First-principles data

optB88-vdW predicts that an Al-on-Ta substitution (Al_{Ta}) in ditantalum silicide [#140] (substitution level 1/16) has a density of states within about 0.4 eV of the Fermi energy of 0.565 states/eV per atom.
DFT-HSE06 predicts that the Ta5WC6 (110) surface [#12] (8.9-Å-thick slab) has a density of states within about 0.2 eV of the Fermi energy of 0.291 states/eV per atom.
optB88-vdW predicts that the (010) surface of CuMoO4-III [P-1] (9.7 Å film) (remark: not the ground state) has a net spin moment of 0.07 μ_B/atom.
DFT-HSE06 gives Se substituting for Te (6-fold site) in a sheet of GdTe3 (1 in 24) (remark: doubtful) a work function φ of 4.90 eV.
DFT-HSE06 predicts that a Mo-on-Cu substitution (Mo_{Cu}) in Cu3AsS4 [#215] (substitution level 1/12) (remark: doubtful: it includes the strain energy of another functional's geometry) has a substitutional energy of 0.66 eV.
WC predicts that ordered Ge0.2Si0.8 [#119] has a computed maximum gap around the Fermi energy of 0.429 eV and a computed E_gap (HOMO-LUMO) of 0.429 eV. When Ge0.2Si0.8 (alloy, amorphous) is measured, the optical gap is 1.62 eV (film, hydrogenated (a-Si1-xGex:H), glow discharge).
LAK predicts that HfGeO4 [P4/nbm] has an average electron effective mass of 1.11 m_0.
DFT-HSE06 predicts that SnGeSe2S [P21] (remark: doubtful: it includes the strain energy of another functional's geometry) has a ΔH_mix relative to SnGeSe3 (P21/c) and SnGeS3 (P21/c) of 3.070 meV per atom.
optPBE-vdW gives a freestanding sheet of InAlS3 [#12] (N = 2 layers) a computed band-gap energy of 1.35 eV.
AM05 gives the HfNi2Ga (110) surface [#225] (6.4-Å-thick slab) a density of states within about 0.2 eV of the Fermi energy of 0.494 states/eV per atom.
r2SCAN+D3(BJ)-ATM gives the β-lanthanum disulfide (100) surface (4.0-Å-thick slab) an IP of 6.23 eV.
AM05 predicts that a film with its surfaces parallel to the (001) planes of Y2CoAl4Ge2 (~10 Å thick, indexed on the ordered crystal's axes, outermost Y replaced by Sc) has a work function φ of 2.96 eV.
DFT-PBEsol gives the L12 TaRh3 (111) surface (4.4-Å-thick slab) a computed band-gap energy of 0.00 eV.
rVV10 predicts that GeBi4Te7 [#164] has a unit-cell edge length a of 4.461 angstrom and a lattice parameter c of 24.14 angstrom. When it is measured, a = 4.36, c = 23.92 Å (powder XRD).
DFT-HSE06 gives a Sn-on-Ta substitution (Sn_{Ta}) in a sheet of PtTa2Se6 (substitution level 1/6) a density of states within about 0.4 eV of the Fermi energy of 0.148 states/eV per atom.
PBEsol+D3(BJ) predicts that the SrCaNI (11-20) surface [#166] (5.8-Å-thick slab) (remark: doubtful: it includes the strain energy of another functional's geometry) has an E_surf of 1.06 J/m2.
DFT-HSE06 predicts that the BaRhO6I (11-20) surface [#149] (7.9-Å-thick slab) has a conduction band minimum below the vacuum level of 4.13 eV.
DFT-HSE06 gives a film with its surfaces parallel to the (001) planes of Pt6Cu5Sb (~12 Å thick, indexed on the ordered crystal's axes) a computed band-gap energy of 0.00 eV.
DFT (LDA) gives the MgSc3In2 (110) surface [#123] (10.0-Å-thick slab) a work function φ of 4.21 eV.
SCAN+rVV10 predicts that a neutral In vacancy (V_{In}) in BaAgInP2 [#12] (vs. pure elements, 30 atoms/cell) (remark: doubtful: it includes the strain energy of another functional's geometry) has a formation enthalpy of 2.27 eV.
r2SCAN+D3(BJ) gives a Bi-on-Ta substitution (Bi_{Ta}) in 2H-tantalum(IV) sulfide (dopant: Bi, 12.5%) (remark: doubtful: the cells may differ in a second way, such as a distortion that only some of them made, so their differences needn't come from the stated change) a density of states within about 0.4 eV of the Fermi energy of 0.450 states/eV per atom.
HISS predicts that the FrCrSe2 (11-20) surface [#166] (7.7-Å-thick slab) has an IP of 4.01 eV.
DFT-HSE06 gives the ordered Ga0.6Al0.4As (100) surface [#119] (8.0-Å-thick slab) a computed band-gap energy of 1.74 eV. Measurements on Ga0.6Al0.4As (alloy, F-43m) find a band gap of 1.92 eV (film, 296 K, band-edge photoluminescence peak energy, composition by AES).
DFT-r2SCAN gives CoCu6 [#148] a unit-cell edge length a of 6.702 angstrom, a lattice parameter c of 6.199 angstrom, a crystal density of 9.093 g/cc, an average nearest-neighbor distance of 2.529 angstrom and an average distance d_avg from Co to the 12 nearest atoms of 2.533 angstrom.
DFT (LDA) predicts that Ca3MnN3 [#63] has a largest on-site spin moment of 1.735 μ_B.
DFT-r2SCAN gives Nb substituting for Ta in TaIr [I41/amd] (1 in 18) a density of states within about 0.4 eV of the Fermi energy of 0.528 states/eV per atom.
DFT (LDA) predicts that the SrMgPt2Sn (100) surface [#119] (8.7-Å-thick slab) has a density of states within about 0.2 eV of the Fermi energy of 0.518 states/eV per atom.
HISS gives the Zr2ZnN (100) surface [#63] (6.5-Å-thick slab) (remark: doubtful: the cells may differ in a second way, such as a distortion that only some of them made, so their differences needn't come from the stated change) a work function φ of 3.38 eV.
HISS gives a (100) film of BaAl2S4 (about 8 Å thick (on the ordered crystal's own axes)) a computed direct band gap of 5.024 eV.
DFT-PBEsol gives a Ge-on-Pb substitution (Ge_{Pb}) (6-fold site) in lead sesquioxide [#148] (substitution level 1/16) a substitutional energy of -2.28 eV.
sX-LDA predicts that the Sc2Ga3AlN6 (010) surface [#65] (19.2-Å-thick slab) has a computed direct band gap of 1.274 eV.
MACE-MPA-0 (machine-learned potential) predicts that a neutral N interstitial (N_{i}) in Mg14MnGa [#187] (vs. pure elements, 48 atoms/cell) has a formation enthalpy of -1.42 eV.